Ti3Cu (P4/mmm): calculated and measured properties

Volume. Calculations give 15.55 Å³/atom with r²SCAN+rVV10, 15.81 Å³/atom with PET-OMat-S (machine-learned potential), 15.8 Å³/atom with HSE06, 15.89 Å³/atom with rMS-RPBEl, 15.88 Å³/atom with MACE-MPA-0 (machine-learned potential), 15.69 Å³/atom with r²SCAN, 15.19 Å³/atom with PET-OMAD-S (machine-learned potential), 15.22 Å³/atom with PBEsol and 15.89 Å³/atom with PBE. In the lab it is 15.53 Å³/atom (diffraction).

Lattice constant a. Calculations give 2.887 Å with r²SCAN. In the lab it is 4.16 Å (CuTi3 type).

Lattice constant c. Calculations give 7.53 Å with r²SCAN. Experiment gives 3.59 Å (CuTi3 type), 3.588 Å (tetragonal) and 3.594 Å (tetragonal).